Simulation summary

formula & symmetry & system & method & result & experimental value \\
\hline
YZn$_2$ & Imma, #74 & - & phonons alone in r2SCAN, at 300 K & mean free path of conduction electrons at 300 K with the r2SCAN meta-GGA 5.4 nm & - \\
Li$_4$Sr$_2$CuN$_3$ & Cmmm, #65 & temperature: 300 & Boltzmann equation in PET-MAD, on a structure that the potential relaxed and DFT didn't & coherence fraction κ$_C$/κ$_L$ at 300 K (MLIP, BTE) 2 %; τ$_{4ph}$⁻¹/τ$_{tot}$⁻¹ for heat-carrying phonons at T = 300 K (machine-learned potential, Boltzmann equation) 7 %; Λ at κ$_{cum}$/κ$_L$ = 0.5 (MLP-based phonon BTE, 300 K) 21.6 nm & - \\
BaAcGaSi$_3$ & P3m1, #156 & - & r2SCAN meta-GGA & mass per unit volume 5.73 g/cm³; atomization energy per atom 4.29 eV atom⁻¹; total density of states (TDOS) at E$_F$ 0.397 per eV per atom & - \\
HgIn2Se4 & I-4 & - & HSE06 hybrid DFT & theoretical minimum direct band gap 1.49 eV; mass per unit volume 5.97 g/cm³; E$_{hull}$ (compound itself excluded from the hull) -28 meV atom⁻¹ & band gap 1.45 eV, density 6.3 g/cm³ (defect chalcopyrite) \\